According to r²SCAN, tetragonal Fe2YGeP (I4mm) (uniaxial strain ∥ [110]: +1.2%) has an average volume per atom of 14.8 Å^3/atom.
According to GGA-PBEsol, monoclinic IrTi4Zr (C2/m) (under biaxial strain of +1.5% in the (001) plane) has an average volume per atom of 16.9 Å^3/atom.
According to r²SCAN, orthorhombic SnZr2SiO8 (Imm2) has an average volume per atom of 11.4 Å^3/atom.
According to PET-MAD-S 1.6 (machine-learned potential), Sc2InS (R-3m) (-1.5% uniaxial strain along [1-100]) has an average volume per atom of 20.7 Å^3/atom.
According to MACE-MPA-0 (machine-learned potential), monoclinic BiSr5PO2 (Cm) has an average volume per atom of 28.0 Å^3/atom.
At the rVV10 level, γ-glycine (C2H5NO2) (at 4 gigapascals) shows an average volume per atom of 7.0 Å^3/atom. In the lab, C2H5NO2 (P31) at ambient pressure shows a volume of 7.80 Å³/atom (173 K, diffraction).
According to GGA-PBEsol, monoclinic Ni2FeTe4 (C2/m) (under biaxial strain of +0.5% in the (100) plane) has an average volume per atom of 19.3 Å^3/atom.
According to HSE06+D3, monoclinic Bi4Te4SeS (P2/m) (uniaxial strain ∥ [010]: -1.5%) has an average volume per atom of 31.9 Å^3/atom.
According to MACE-MPA-0 (machine-learned potential), tetragonal Sc5PSe4 (I4/m) (uniaxial strain ∥ [100]: +1.6%) has an average volume per atom of 20.4 Å^3/atom.
At the GFN1-xTB (tight binding) level, 3R-WS2 (R3m) (remark: doubtful: it relaxed to a cell whose proportions differ from the given one's by over 8%) shows an average volume per atom of 16.9 Å^3/atom. Measurements on WS2 (R3m) find a volume of 17.74 Å³/atom (diffraction).
According to LDA, orthorhombic SnSSe (Ima2) (Ima2 ordered phase, 57% dissimilar pairs) has an average volume per atom of 29.1 Å^3/atom.
At the HISS level, trigonal TiNb2Sr3O9 (P-3m1) shows an average volume per atom of 12.5 Å^3/atom.
According to PET-OMat-S+D3(BJ) (machine-learned potential), triclinic C4H5N3O2 (P1) has an average volume per atom of 9.4 Å^3/atom. Experimentally, it has a volume of 9.69 Å³/atom (105 K, diffraction).
According to r²SCAN, RbUO3Cl (P21/m) (+2% uniaxial strain along [100]) has an average volume per atom of 21.4 Å^3/atom. When unstrained RbUO3Cl (P21/m) is measured, the volume is 20.88 Å³/atom (296 K, diffraction).
At the r²SCAN level, trigonal SnAl2SrBa2O9 (P-3m1) shows an average volume per atom of 12.4 Å^3/atom.
At the CHGNet 0.3.0+D3(BJ) (machine-learned potential) level, tetragonal Nb2BiInO8 (I-4) shows an average volume per atom of 12.7 Å^3/atom.